According to PET-OMAD-S (machine-learned potential), Au3InSnBi [R3] has a volume of 23 Å³/atom.
According to HSE06, monoclinic Ru5Ge [P2/m] (-1% [010] uniaxial strain) has a density of states within about 0.2 eV of the Fermi level of 0.733 states/eV per atom, an energy relative to the unstrained cell of 1.189 meV/atom and a uniaxial stress, positive in tension of -2.599 GPa.
According to PBEsol+SOC, wurtzite MgSe (-0.75% (11-20) biaxial strain) has a computed band gap of 2.4 eV. When unstrained MgSe (zinc blende, F-43m) is measured, the band gap is 4.05 eV (300 K).
According to SOGGA, hexagonal Ti2Al [P-62m] has a computed band gap of 0.0 eV.
According to HSE06, Ag2HgSe4 [I41/a] has an energy of formation of 0.0 eV/atom.
According to PET-OMAD-S (machine-learned potential), rhombohedral InGa3P3Bi [R3m] has a shear modulus (Hill average) of 26.72 GPa, a Young's modulus (Hill average) of 70.01 GPa, an elastic constant C11 of 98.82 GPa, an elastic constant C12 of 43.97 GPa, an elastic constant C13 of 37.86 GPa and an elastic constant C33 of 116.2 GPa.
According to PBEsol+D3(BJ), rhombohedral Zn3Hg2Te5 [R3m] has a volume of 29 Å³/atom.
At the HSE06 level, monoclinic Lu2Ti2O7 [C2/m] (+3% [001] uniaxial strain) shows a volume of 14 Å³/atom.
According to HSE03, cubic MnFe7 [Fm-3m] (remark: without LO-TO splitting) has a top optical phonon of 310 cm-1.
At the r2SCAN level, orthorhombic Ca2Pt3Au3Al4 [Cmmm] shows a density of 10.23 g/cm³, a mean distance to the nearest neighbour of 2.689 Å, a lattice constant a of 5.656 Å, a lattice constant b of 9.769 Å, a lattice constant c of 8.018 Å and a mean distance from Pt to its 8 nearest neighbours of 2.701 Å.
At the r2SCAN level, Ta3V2N5 [P-6m2] shows an energy of formation of -1.3 eV/atom.
At the LDA level, Ga4AlN5 [I-4] (remark: doubtful: it includes the strain energy of another functional's geometry) shows an energy of formation of -1.2 eV/atom.
At the r2SCAN level, Hg4SSeTe2 [I-42m] (-2.4% uniaxial strain along [110]) shows a mean transverse strain of 0.858 %.
At the r2SCAN+D3(BJ)-ATM level, Ba2CuO2F [R-3m] (+1% biaxial strain in the (0001) plane) shows a volume of 21 Å³/atom.
At the LDA level, monoclinic Mg2Cd3SeS4 [Cm] shows an energy of formation of -1.0 eV/atom.
According to HISS, SrAl2S4 [I422] (on the lattice of BaAl2S4) has a computed smallest direct gap of 5.418 eV.
According to PET-OMat-S (machine-learned potential), B3 BeTe (remark: without LO-TO splitting) has a top optical phonon of 458 cm-1. In the lab, BeTe (F-43m) shows a highest zone-centre phonon of 461 cm⁻¹ (film, Raman scattering).
According to TM, tetragonal Au2Cu [I4/mmm] has a volume of 15 Å³/atom.
According to PBEsol, rhombohedral Mg3Sc2O6 [R3m] has a bulk modulus of 140 GPa.
According to r2SCAN, tetragonal Ti2Co3NiAl6 [I4mm] (under 6 GPa) has a computed band gap of 0.0 eV.
According to HSE06, tetragonal LaIrSb [I4_1md] has a computed band gap of 0.0 eV.
According to r2SCAN, tetragonal Ba3Lu2O7 [I4/mmm] (remark: without LO-TO splitting) has a top optical phonon of 537 cm-1.
According to HSE06, α-Ga2O3 (-3.6% (10-10) biaxial strain) has a computed band gap of 4.9 eV. As measured, unstrained Ga2O3 (α, corundum, R-3c) has a band gap of 5.1 eV.
According to PET-OMat-S+D3(BJ) (machine-learned potential), trigonal Se [P3121] (-2% biaxial strain in the (10-10) plane) has an energy relative to the unstrained cell of 2.581 meV/atom and a mean in-plane stress, positive in tension of -0.850 GPa.
According to MEAM (force field), wurtzite AlN [P63mc] (-2.25% biaxial strain in the (11-20) plane) has a volume of 10 Å³/atom. In experiments on unstrained AlN (P63mc), the volume is 10.43 Å³/atom (diffraction).
According to PBEsol, rhombohedral In6WO12 [R-3] (-3% (0001) biaxial strain) has a static permittivity of 33.
According to r2SCANh, rhombohedral Ba4N2HI [R-3m] (uniaxially strained by +2.25% along [0001], zero transverse strain) has a computed smallest direct gap of 2.090 eV.
According to r2SCAN-L, tetragonal ZnNbPt2 [P4/mmm] has a density of states within about 0.2 eV of the Fermi level of 0.396 states/eV per atom.
At the WC level, cubic ZrRuRhGa [F-43m] shows a volume of 15 Å³/atom.
At the PET-MAD-S 1.6+D3(BJ) (machine-learned potential) level, tetragonal Ca2H2BrI [P4mm] shows a volume of 21 Å³/atom.
At the rVV10 level, trigonal Sn3S2Se4 [P-3m1] (+1.5% (0001) biaxial strain) (remark: doubtful: it relaxed to a cell whose proportions differ from the given one's by over 8%) shows an energy relative to the unstrained cell of 3.626 meV/atom and a mean in-plane stress, positive in tension of 1.457 GPa.
According to BLYP, orthorhombic MoCuNi2 [Pmm2] has a density of states within about 0.2 eV of the Fermi level of 1.013 states/eV per atom and a mean Fermi velocity of 2.764 10⁵ m/s.